First-principles data

| compound | space group | case | experiment | theory | remark | result |
|---|---|---|---|---|---|---|
| cubic HfRuCoAl | F4̄3m | point defect Sn_Al, 1 in 8 | - | rev-vdW-DF2 | - | density of states within about 0.4 eV of the Fermi level 0.388 states/eV per atom |
| rhombohedral RhPt₃Al₄ | R3 | point defect Rh_Pt⁰, 32-atom cell | - | HISS | - | density of states within about 0.4 eV of the Fermi level 0.365 states/eV per atom |
| monoclinic YPdGe₂ | C2/m | point defect Au_Pd, 1 in 8 | - | r2SCAN meta-GGA | doubtful: the cells may differ in a second way, such as a distortion that only some of them made, so their differences needn't come from the stated change | density of states within about 0.4 eV of the Fermi level 0.309 states/eV per atom |
| rhombohedral MgLaPd₂ | R3̄m | point defect V_Pd⁰, 64-atom cell | - | HSE06 hybrid DFT | - | density of states within about 0.4 eV of the Fermi level 0.393 states/eV per atom |
| trigonal Pd₁₃Al₉ | P3̄m1 | point defect Zn_Al (site 1 of 3), 1 in 18 | - | HSE06 hybrid DFT | - | density of states within about 0.4 eV of the Fermi level 0.245 states/eV per atom |
| tetragonal Mg₂NbRh₄In | P4/mmm | point defect In_Nb⁰, 32-atom cell | - | DFT (PBEsol) | - | density of states within about 0.4 eV of the Fermi level 0.273 states/eV per atom |
| 2H-silver | - | point defect In_Ag, 1 in 36 | - | HSE06 hybrid DFT | doubtful | density of states within about 0.4 eV of the Fermi level 0.201 states/eV per atom |
| Fe5Pt6Ni | Cmmm | neutral Fe vacancy (site 1 of 3), 36-atom cell | - | HSE12s | - | density of states within about 0.4 eV of the Fermi level 0.275 states/eV per atom; spin polarisation near the Fermi level -28.13 %; net spin moment of the cell 60.2 μB; largest spin moment on one atom 3.884 μB |
| monoclinic La₂PdZn | P2₁/m | point defect Al_Zn, 1 in 8 | - | DFT (PBEsol) | - | density of states within about 0.4 eV of the Fermi level 0.994 states/eV per atom |
| tetragonal K₂WCl₄Br₂ | I4/m | point defect V_Cl⁰, 36-atom cell | - | DFT (PBEsol) | doubtful: a missing or small moment may come from starting with too little spin, or none | density of states within about 0.4 eV of the Fermi level 0.783 states/eV per atom |
| orthorhombic technetium tribromide | Pmmn | point defect V_Tc⁰, 32-atom cell | - | optB88-vdW | - | density of states within about 0.4 eV of the Fermi level 1.027 states/eV per atom |
| orthorhombic ordered W₀.₇₅Mo₀.₂₅Si₂ | Cmmm | point defect V_W⁰ (site 1 of 2), 24-atom cell | - | DFT (PBEsol) | - | density of states within about 0.4 eV of the Fermi level 0.215 states/eV per atom |
| hexagonal WAl₅ | P6₃22 | point defect Cu_W, 1 in 6 | - | HSE12s | - | density of states within about 0.4 eV of the Fermi level 0.232 states/eV per atom |
| rhombohedral Ag₄GeSb₃Te₈ | R3̄m | point defect Se_Te (next to 3 Ag and 3 Sb), 6.25% Se | - | OFR2 | - | density of states within about 0.4 eV of the Fermi level 0.293 states/eV per atom |
| TaWSe4 | Pmma | - | - | r2SCAN+rVV10 | - | density of states within about 0.4 eV of the Fermi level 0.427 states/eV per atom |
| orthorhombic Mg₅ZnGa₆ | Immm | - | - | DFT-LDA | - | density of states within about 0.4 eV of the Fermi level 0.339 states/eV per atom |
| hexagonal manganese diboride | P6/mmm | - | ordered moment 2.6 μB (for Mn, by neutron diffraction) | r2SCAN meta-GGA | - | density of states within about 0.4 eV of the Fermi level 0.137 states/eV per atom; largest spin moment on one atom 2.792 μB |
| trigonal ordered PtS₀.₂Se₁.₆Te₀.₂ | P3m1 | - | - | GFN1-xTB (tight binding) | - | density of states within about 0.4 eV of the Fermi level 0.304 states/eV per atom |
| tetragonal Fe₉Co₂Pt | P4/mmm | point defect V_Fe⁰ (next to 4 Co and 10 Fe), 24-atom cell | - | DFT (PBEsol) | - | density of states within about 0.4 eV of the Fermi level 0.878 states/eV per atom; spin polarisation near the Fermi level -24.57 %; net spin moment of the cell 51.66 μB; largest spin moment on one atom 2.718 μB |
| monoclinic Ti₅V₃C₂N₂ | Cm | point defect Si_C (next to 3 Ti and 3 V), 1 in 4 | - | HSE06 hybrid DFT | - | density of states within about 0.4 eV of the Fermi level 0.415 states/eV per atom |
| hexagonal ScAgSn | P6₃mc | point defect Sb_Sn, 1 in 12 | - | DFT (PBEsol) | - | density of states within about 0.4 eV of the Fermi level 0.339 states/eV per atom |
| Fe4Co3Ni | Pmmm | neutral Co vacancy (14-fold site), 32-atom cell | - | N12 | - | density of states within about 0.4 eV of the Fermi level 1.073 states/eV per atom; spin polarisation near the Fermi level -74.00 %; net spin moment of the cell 63.83 μB; largest spin moment on one atom 2.723 μB |
| monoclinic Ru₃Pt₄NiAl₄ | Cm | point defect Au_Pt (next to 3 Al and 5 Ru), 1 in 12 | - | HSEsol | - | density of states within about 0.4 eV of the Fermi level 0.465 states/eV per atom |
| TaNb4VC3 | P3m1 | neutral Ta interstitial, 36-atom cell | - | optB88-vdW | - | density of states within about 0.4 eV of the Fermi level 0.562 states/eV per atom |
| hexagonal Mo₂Rh₃Co₃ | P6̄m2 | point defect Co_Mo⁰ (site 2 of 2), 24-atom cell | - | DFT (PBEsol) | - | density of states within about 0.4 eV of the Fermi level 0.903 states/eV per atom; spin polarisation near the Fermi level -10.54 %; net spin moment of the cell 10.63 μB; largest spin moment on one atom 1.930 μB |
| tetragonal ordered Ti₅Zn₄Al₀.₅Ga₀.₅ | I4/mmm | - | - | r2SCAN+D3(BJ) | - | density of states within about 0.4 eV of the Fermi level 0.898 states/eV per atom |
| rhombohedral Cu₂Ni₃Ge₂ | R3̄m | - | - | SOGGA | - | density of states within about 0.4 eV of the Fermi level 0.468 states/eV per atom |
| tetragonal La₂IrNi₄Sb₃ | P4̄m2 | point defect V_La⁰, 30-atom cell | - | DFT (PBEsol) | - | density of states within about 0.4 eV of the Fermi level 0.934 states/eV per atom |
| Sc6In2O | Fm-3m | Pb substituting for In, 1 in 8 | - | vdW-DF3-opt1 | - | density of states within about 0.4 eV of the Fermi level 1.077 states/eV per atom |
| tetragonal MgAu₂Al | I4/mmm | - | - | LAK | - | density of states within about 0.4 eV of the Fermi level 0.248 states/eV per atom |
| tetragonal YRuIn₅ | P4/mmm | - | - | r2SCAN meta-GGA | - | density of states within about 0.4 eV of the Fermi level 0.395 states/eV per atom |
| cubic Nb₃Rh | Pm3̄n | point defect Sb_Rh, 1 in 8 | - | r2SCAN meta-GGA | - | density of states within about 0.4 eV of the Fermi level 0.834 states/eV per atom |